First-principles data

Ca2PtTe2Cl4 (P-3m1) / vdW-DF3-opt2 / formation energy -1.8 eV atom⁻¹
O4 Sb1 V1 (#31) / r²SCAN / formation energy -2.1 eV atom⁻¹
Be1 C1 N2 (#119) / rev-vdW-DF2 / formation energy -0.5 eV atom⁻¹
Al2 Ba2 I1 (#194) / r2SCAN+rVV10 / formation energy -0.9 eV atom⁻¹
Ge1 Hf1 Se1 Te2 (#11) / r2SCAN+rVV10 / formation energy -0.8 eV atom⁻¹
I6 Li2 Sn1 (#162) / r2SCAN+rVV10 / formation energy -0.8 eV atom⁻¹
B3 C2 Mg2 Ni2 (#139) / GGA-PBE / formation energy -0.1 eV atom⁻¹
Mg1 O6 Sn1 Te1 (#149) / GGA-PBE / formation energy -1.5 eV atom⁻¹
Al5 Mo1 (#167) / r²SCAN / formation energy -0.3 eV atom⁻¹
CsNaZrF6 (F-43m) / r²SCAN / formation energy -3.6 eV atom⁻¹
C15 TiFe2 / r²SCAN / formation energy -0.2 eV atom⁻¹ [experiment: TiFe2 (P63/mmc): formation enthalpy = -81.6 kJ/mol (298 K, solution calorimetry in liquid Al)]
Ac1 Cl1 F4 Pb1 (#160) / r2SCAN+rVV10 / formation energy -3.4 eV atom⁻¹
Ga2 O7 Rb2 Sb2 (#164) / r²SCAN / formation energy -1.9 eV atom⁻¹
Sn1 Te2 (#156) / r²SCAN / formation energy -0.1 eV atom⁻¹
Li2Mg2Pt (R-3m) / r2SCAN+rVV10 / formation energy -0.5 eV atom⁻¹
Ga2TeSe4 (I4/m) / r2SCAN+rVV10 / formation energy -0.5 eV atom⁻¹
L12 MgAg3 / r²SCAN / formation energy -0.1 eV atom⁻¹
Al1 Mg4 Na1 P4 (#164) / LAK / formation energy -0.7 eV atom⁻¹
Ag2Ta3TeS6 (Amm2) / r²SCAN / formation energy -0.9 eV atom⁻¹
N1 Na1 O1 Ti1 (#59) / r²SCAN / formation energy -2.1 eV atom⁻¹
Ga5 Os1 Zr3 (#189) / GGA-PBEsol / formation energy -0.6 eV atom⁻¹
O5 S1 Zr1 (#15) / r2SCAN+D4 / formation energy -2.4 eV atom⁻¹
In2 Sc3 Se4 (#164) / r2SCAN+rVV10 / formation energy -1.4 eV atom⁻¹
Br1 Mo1 Te4 (#2) / rev-vdW-DF2 / formation energy -0.2 eV atom⁻¹